When FeNiB (space group Fmmm) (biaxial ε_∥ = -1%, (010) plane) is calculated with optB88-vdW, the density of states N(E) averaged over approximately E_F ± 0.2 eV is 0.829 states/eV per atom, the spin polarisation near the Fermi level is -10.94 % and the largest single-site spin moment (m_max) is 1.689 Bohr magnetons.

We ran PBEsol on MnFeCo3Ni3 (space group P-4m2) and found that its density of states N(E) averaged over approximately E_F ± 0.2 eV is 1.163 states/eV per atom, its spin polarisation near the Fermi level is -3.51 % and its largest single-site spin moment (m_max) is 2.755 Bohr magnetons.

When EuMg2Sb2 (space group P-3m1) (at 6 GPa) is calculated with SevenNet-0 (machine-learned potential), the mean atomic volume is 27 Å^3/atom. Measurements on EuMg2Sb2 (P-3m1) at ambient pressure find a volume of 29.49 Å³/atom (diffraction).

We ran vdW-DF2 on a sheet of GeSSe and found that its density of states N(E) averaged over approximately E_F ± 0.2 eV is 0.255 states/eV per atom.

We ran r2SCAN+rVV10 on V2WHf2C5 (space group R-3m) and found that its density of states N(E) averaged over approximately E_F ± 0.2 eV is 0.301 states/eV per atom.

When NbTi2MoC4 (space group Cmm2) is calculated with LDA, the formation enthalpy is -0.2 eV atom⁻¹.

When ZrSi3Ge4 (space group Pmm2) is calculated with PET-OMAD-S (machine-learned potential), the formation enthalpy is 0.2 eV atom⁻¹.

When MgLu (space group Pm-3m) is calculated with rev-vdW-DF2, the mean atomic volume is 25 Å^3/atom. Measurements on it find a volume of 25.33 Å³/atom (diffraction).

We ran r²SCAN on BaMg2P2 (space group P-3m1) and found that its electron band mass is 0.40 m0.

When ordered W0.5Mo0.5O3 (space group P4/n) (-2.25% axial strain in the [100] direction) is calculated with PET-OMat-S (machine-learned potential), the mean atomic volume is 14 Å^3/atom.

We ran LDA on Sn2PbSi5 (space group Cm) (remark: doubtful: it includes the strain energy of another functional's geometry) and found that its formation enthalpy is 0.2 eV atom⁻¹.

We ran PET-OMat-S+D3(BJ) (machine-learned potential) on SnPtS4 (space group P3m1) (-1.6% axial strain in the [11-20] direction) and found that its mean atomic volume is 20 Å^3/atom.

We ran PBE on a sheet of In5GaTe2Se4 and found that its reciprocal of the direction-averaged inverse hole effective mass is 0.237 m0.

We ran PBE on GeSi2O6 (space group C2) (biaxial ε_∥ = -1.5%, (100) plane) and found that its calculated smallest direct gap is 4.588 eV.

We ran PBEsol on NiZn5O6 (space group P3m1) (biaxial ε_∥ = -1%, (0001) plane) and found that its out-of-plane strain ε_⊥ for the (0001) orientation is 1.190 %.

When Ni3Cu3Sn2 (space group R-3m) (at 8 GPa) is calculated with PBE, the unit-cell parameter a is 4.179 Å, the c lattice constant is 20.70 Å, the density is 9.613 g/cm^3, the nearest-neighbor distance averaged over all atoms is 2.548 Å, the distance from tin to the closest atom in its first coordination shell is 2.542 Å and the maximum first-shell Sn–neighbour separation r_max is 2.996 Å.